DFT results

According to GGA-PBEsol, orthorhombic BeReZr (#62) has a theoretical energy gap of 0.00 eV. At the HSE06 hybrid DFT level, orthorhombic B2FrO6Ta (#31) shows a theoretical energy gap of 4.96 eV. At the r2SCAN meta-GGA level, monoclinic strontium yttrium tantalate (Sr2YTaO6) (#14) shows a theoretical energy gap of 4.43 eV. Measurements on it find an optical gap of 4.7 eV (at room temperature, from the onset of optical absorption). According to r2SCAN meta-GGA, ZrMnAs (F-43m) has a theoretical energy gap of 0.00 eV.